DFT results

When tetragonal LaHgAl3 in #107 is calculated with RPBE (remark: doubtful), the density of electronic states g(E) within roughly 0.2 eV on either side of the Fermi level is 0.386 states/eV per atom.

When rhombohedral NaLiTa2O6 in #155 is calculated with HSE06@PBE, the calculated bandgap energy is 4.88 eV.

When rhombohedral Ba2PCl in #166 (+1.6% uniaxial strain along [11-20]) is calculated with GGA-PBEsol (remark: doubtful), the one-third of the trace of the high-frequency dielectric tensor is 5.890 and the orientationally averaged refractive index in the long-wavelength limit is 2.427.

When orthorhombic SrTiO2Se in #25 (at 2.5 GPa) is calculated with DFT-LDA, the average volume per atom is 16.1 Å^3/atom.

We ran GGA-PBEsol on orthorhombic Pt3Ag in #65 and found that its first-shell Pt bond distance (max.) is 2.794 angstrom.

When monoclinic ScMo2Cr in #10 is calculated with GGA-PBEsol, the average volume per atom is 15.2 Å^3/atom.

We ran GGA-PBEsol on monoclinic PdCu4Al4Sn in #8 (+1% biaxial strain in the (001) plane) and found that its unit cell dimension a is 12.45 angstrom, its cell length b is 4.199 angstrom, its c-axis lattice parameter is 6.992 angstrom, its mass per unit volume is 6.516 g/cm^3, its mean distance to the closest neighbouring atom is 2.493 angstrom and its shortest Al–neighbor distance in the first coordination shell is 2.402 angstrom.

When trigonal Pb2Si4C3Ge3 in #156 is calculated with r²SCAN, the average volume per atom is 18.6 Å^3/atom.

When YPtBi in F-43m is calculated with r²SCAN, the polycrystalline longitudinal sound velocity is 3.812 km/s, the S-wave velocity of the polycrystalline material is 2.056 km/s and the θD from elastic constants is 233.3 K. When it is measured, the Debye temperature is 222 K (single crystal, calorimetric, relaxation calorimetry).

When trigonal ordered MgS0.5Te0.5 in #156 (+2% biaxial strain in the (11-20) plane) is calculated with MACE-MPA-0+D3(BJ) (machine-learned potential), the softest optical mode frequency at q = 0 (negative if unstable) is 58.03 cm^-1.

When rock-salt HfC in Fm-3m (-1% biaxial strain in the (001) plane) is calculated with GGA-PBEsol, the density of electronic states g(E) within roughly 0.2 eV on either side of the Fermi level is 0.143 states/eV per atom, the energy relative to the unstrained structure is 4.885 meV atom⁻¹ and the half-trace of the in-plane stress tensor (compression negative) is -6.519 GPa.

We ran EAM (force field) on trigonal Fe3CoPt2 in #156 and found that its C44 is 48.64 GPa, its Poisson's ratio νH in the Hill approximation is 0.381, its polycrystalline longitudinal sound velocity is 4.143 km/s, its S-wave velocity of the polycrystalline material is 1.819 km/s and its θD from elastic constants is 263.1 K.

When a 2D form of C (carbon) (+2.4% biaxial strain in its plane) is calculated with SevenNet-0 (machine-learned potential) (remark: without LO-TO splitting), the highest phonon wavenumber at q = 0 (without LO–TO splitting) is 1280 cm^-1.

We ran GGA-PBEsol on orthorhombic AgCu3Ni2Sn2 in #25 and found that its average volume per atom is 14.0 Å^3/atom.

We ran SCAN on GeSb2SeTe3 in Cm (-2% biaxial strain in the (010) plane) (remark: doubtful: the gap is so narrow that the bands may be crossed or inverted) and found that its calculated Eg (direct) is 0.072 eV.

When Sc8AlInN10 in P-1 is calculated with GGA-PBEsol (remark: doubtful: it includes the strain energy of another functional's geometry), the formation energy is -1.75 eV atom⁻¹.

When cubic ordered AlSb0.25P0.75 in #215 (-1% uniaxial strain along [001]) is calculated with HSE06@PBE, the calculated Eg (direct) is 1.170 eV.

We ran revTPSS on SnSi2O6 in C2 (-0.8% biaxial strain in the (001) plane) and found that its conduction-band effective mass is 0.58 m0.

We ran GGA-PBE on rhombohedral LaLuCO in #160 (remark: doubtful: the gap is so narrow that the bands may be inverted) and found that its directional harmonic mean hole mass ⟨1/mh*⟩⁻¹ is 0.632 m0.

We ran PET-MAD-S 1.6 (machine-learned potential) on CdHgAsF in R3m and found that its average volume per atom is 25.2 Å^3/atom.

When ScAlO3 in Cm (-0.8% uniaxial strain along [100]) is calculated with GGA-PBEsol (remark: doubtful), the conduction-band effective mass is 1.63 m0.

We ran r²SCAN on elpasolite Cs2LiYCl6 in Fm-3m (+2% uniaxial strain along [110], other dimensions held) and found that its softest optical mode frequency at q = 0 (negative if unstable) is 41.67 cm^-1, its one-third of the trace of the high-frequency dielectric tensor is 2.773 and its orientationally averaged refractive index in the long-wavelength limit is 1.665. As measured, unstrained Cs2LiYCl6 (Fm-3m) has a refractive index of 1.81 (at 305 nm).

We ran GGA-PBEsol on a 2D form of TiZr2S6 (+2.4% uniaxial strain in its plane, at right angles to a shortest lattice vector) and found that its unit cell dimension a is 3.540 angstrom, its cell length b is 18.88 angstrom, its mean distance to the closest neighbouring atom is 2.482 angstrom, its separation of the outermost nuclei along the surface normal is 2.920 angstrom, its shortest S–neighbor distance in the first coordination shell is 2.435 angstrom and its first-shell S bond distance (max.) is 2.588 angstrom.

When a 2D form of ScTeCl (+2% uniaxial strain along a shortest lattice vector, other dimensions held) is calculated with PW91, the EA is 4.94 eV.